Calculated properties

| Formula | Space group | System | Functional | Result | experiment |
|---|---|---|---|---|---|
| RuSi | F-43m | - | DFT-LDA | calculated band gap 0.27 eV | RuSi (P213): band gap 0.26 eV (electrical transport) |
| VPtSi | F-43m | in the VNiSi lattice | DFT-LDA | net spin moment 0.07 μ_B/atom | - |
| TaMoSe4 | P-3m1 | - | PBE+D3(BJ) | density of states within about 0.4 eV of the Fermi energy 0.353 states/eV per atom | - |
| zinc-blende BN | - | (001)-plane biaxial strain: -2.4% | revPBE+D3(BJ) | calculated lowest direct bandgap 8.818 eV | BN (hexagonal (layered), P63/mmc): smallest direct gap 6.42 eV (film, 300 K, photocurrent excitation spectroscopy) |